Computed values

crystal	space group	system	theory	remark	result	experiment
Ga3BN4	Cm	(010) surface	r2SCAN	-	surface formation energy 1.38 J/m^2	-
YNi15Sb4	P4/m	-	r2SCAN	-	magnetic moment 0.00 μ_B/atom	-
orthorhombic Ba1 Ge3 Mg5	Pnma	-	r2SCAN	-	calculated density 3.85 g/cm3; energy above the convex hull of competing phases 20 meV/atom; E_coh 2.91 eV/atom; DOS(E_F) 0.11 per eV per atom	-
monoclinic N2 O3 Ti3	C2/c	-	HSE06	-	magnetic moment 0.00 μ_B/atom	-
tetragonal Br1 P1 Zn2	I4̄2d	-	evGW0 from r2SCAN	-	minimum direct band gap (evGW0) 3.28 eV	-
monoclinic Al3 Ge2 Pt6 Si1	P2₁	-	PBEsol	-	magnetic moment 0.00 μ_B/atom	-
NiAs-type magnesium telluride	P6₃/mmc	-	HSE06	-	theoretical E_g (direct) 2.72 eV; theoretical band gap in the presence of spin-orbit coupling 1.24 eV	MgTe (F-43m): band gap 3.6 eV
tetragonal H₂SiCO	P4/m	-	r2SCAN+rVV10	-	formation energy -1.07 eV/atom	-
orthorhombic Ir2 W1	Cmcm	-	r2SCAN	-	shear modulus 206 GPa; E 522 GPa	-
Be6PbGe5P12	C2	-	r2SCAN	-	compression modulus 87 GPa	-
(102) monoclinic Cu1 S2 Tb1 surface	P2₁/c	-	r2SCAN+rVV10	-	surface formation energy 0.71 J/m^2	-
trigonal As8 Ga16 Ge15 Te8	P3m1	-	r2SCAN	-	magnetic moment 0.00 μ_B/atom	-
TiNb2Co2NiSi3	Pnma	(031) surface, no spin	r2SCAN	-	vacuum work function 3.49 eV	-
(110) triclinic S18 Sb11 surface	P1	-	r2SCAN+rVV10	-	surface formation energy 0.30 J/m^2	-
monoclinic Li₂Ti₆O₁₃ (lithium hexatitanate)	C2/m	-	r2SCAN	-	atomic volume 12.4 Å3/atom	volume 12.32 Å³/atom (diffraction)
triclinic O12 Re1 V1 W2	P1̄	-	r2SCAN	-	calculated density 6.44 g/cm3; energy above the convex hull of competing phases 14 meV/atom; E_coh 6.04 eV/atom	-
Cu3FeS4	I-42m	-	r2SCAN	-	magnetic moment 0.38 μ_B/atom	-
(116) orthorhombic Ga1 Ge7 Nb1 Ti3 surface	Imm2	-	r2SCAN	-	surface formation energy 1.20 J/m^2	-
Ti3Cu16O	P-3	-	r2SCAN	-	compression modulus 159 GPa	-
trigonal SiC (silicon carbide)	P3̄m1	-	r2SCAN	-	calculated density 3.12 g/cm3; E_coh 6.24 eV/atom	SiC (hexagonal, P63mc): density 3.2 g/cm³ (300 K); SiC (zincblende, F-43m): cohesive energy 6.15 eV per atom
Ca6MnO8	Fm-3m	-	HSE06	-	atomic volume 13.7 Å3/atom	-
monoclinic K1 Se4 Tm1 Zr1	P2/c	-	HSE06	4f levels left out	theoretical E_g 1.86 eV	-
Li4ScHf2N5	P21/c	-	r2SCAN	-	compression modulus 152 GPa	-
orthorhombic GeSe₂ (germanium diselenide)	Fdd2	-	an optimally tuned hybrid with spin-orbit coupling	-	theoretical E_g 2.93 eV	GeSe2 (P21/c): band gap 2.74 eV (at an unstated temperature)